Task: estimate the r2SCAN result for Sn3ZnIr4Ca2 (space group P-4m2).
Answer: average volume per atom 21 Å³/atom

Q: What does PET-OMAD-S (machine-learned potential) give for SnMo2C (space group R3m)?
A: The second-order elastic constant C44 is 41.92 GPa, the polycrystalline Poisson's ratio ν (Hill average) is 0.359, the longitudinal sound velocity vl (polycrystalline) is 5.083 km/s, the isotropic aggregate VS is 2.386 km/s and the Debye temperature from elastic constants is 328.5 K.

Task: estimate the r2SCAN+rVV10 result for Ga2B2N3As (space group Imm2) (remark: doubtful).
Answer: average electron effective mass 0.82 m₀

Task: estimate the HSE06 result for YInPt2O7 (space group Imma) (remark: doubtful).
Answer: mh* (harmonic average over directions) 1.478 m₀

In experiments on C18H18Br2N2O2 (P-1) at ambient pressure, the volume is 10.70 Å³/atom (296 K, diffraction).
Task: estimate the rVV10 result for C18H18Br2N2O2 (space group P-1) (at 2 GPa).
Answer: average volume per atom 9 Å³/atom

Q: What does r2SCAN give for zirconium silicon selenide (space group P4/nmm) (remark: without LO-TO splitting)?
A: The maximum zone-center phonon frequency (no LO-TO splitting) is 344 cm^-1.

Task: estimate the r2SCAN result for Ca5B3O9F (space group Cm) (+4.5% shear strain between [100] and [010]).
Answer: median photon energy of the optical transitions 11.08 eV, ΔE vs. the undeformed cell 4.145 meV/atom and tangential stress 2.300 GPa

Q: What does AM05 give for dimanganese nitride (space group P-31m) (spins up-up-down)?
A: The total magnetic moment per atom is 0.4 Bohr magnetons per atom.

Q: What does r2SCAN give for cubic bismuth pyrostannate (+2% biaxial strain in the (110) plane, other dimensions held) (remark: doubtful)?
A: The mh* (harmonic average over directions) is 3.338 m₀.

Task: estimate the r2SCAN result for HfH2S2 (space group C2/m) (remark: doubtful).
Answer: mh* (harmonic average over directions) 0.402 m₀

Task: estimate the SevenNet-l3i5+D3(BJ) (machine-learned potential) result for Zn4PbGeO8 (space group C2/m).
Answer: average volume per atom 12 Å³/atom

Q: What does PET-OMat-S (machine-learned potential) give for Ga3AuCa (space group I4mm) (remark: without LO-TO splitting)?
A: The maximum zone-center phonon frequency (no LO-TO splitting) is 207 cm^-1.

Q: What does LDA give for Ni2Cu (space group P-3m1)?
A: The average volume per atom is 10 Å³/atom.

Task: estimate the MACE-MPA-0 (machine-learned potential) result for Cd2BiPO6 (space group Cmc21).
Answer: ΔEf -1.8 eV/atom

Q: What does HSE06+D3(BJ) give for ErSeBr (space group Pmmn) (remark: not the ground state)?
A: The mh* (harmonic average over directions) is 0.709 m₀ and the highest spin magnetic moment among all atomic sites is 2.995 μB.

Task: estimate the PET-OMat-S (machine-learned potential) result for Pd2Co9Fe (space group P3m1) (on the lattice of FeCo9Ni2).
Answer: second-order elastic constant C44 92.73 GPa, polycrystalline Poisson's ratio ν (Hill average) 0.232, longitudinal sound velocity vl (polycrystalline) 5.833 km/s, isotropic aggregate VS 3.446 km/s and Debye temperature from elastic constants 513.3 K

Task: estimate the HSE03 result for Al3PtIrMo3 (space group P3) (P3 order with 50% unlike pairs) (remark: doubtful: it includes the strain energy of another functional's geometry).
Answer: ΔE relative to the R3 configuration -4.431 meV/atom

Task: estimate the r2SCAN+rVV10 result for C18H19F2FeN6O3S2 (space group Cc) (remark: without LO-TO splitting).
Answer: maximum zone-center phonon frequency (no LO-TO splitting) 3666 cm^-1

Task: estimate the PET-OMat-S (machine-learned potential) result for NiW3VSi7 (space group Pmm2).
Answer: average volume per atom 15 Å³/atom

Task: estimate the HSE06+D3(BJ) result for C10H5ClO3 (space group P-1) (at 4 GPa).
Answer: calculated band-gap energy 3.7 eV

Q: What does PBEsol give for Hf2CrNi (space group P4/mmm)?
A: The total magnetic moment per atom is 0.1 Bohr magnetons per atom.

Task: estimate the HSE12s result for Au2CdBaAs2 (space group P-3m1).
Answer: calculated band-gap energy 0.0 eV

Q: What does BEEF-vdW give for ZnCa3O (space group Pm-3m) (remark: without LO-TO splitting)?
A: The maximum zone-center phonon frequency (no LO-TO splitting) is 260 cm^-1.

Task: estimate the HSE06 result for Al5In2P6As (space group R3m).
Answer: ΔEf -0.6 eV/atom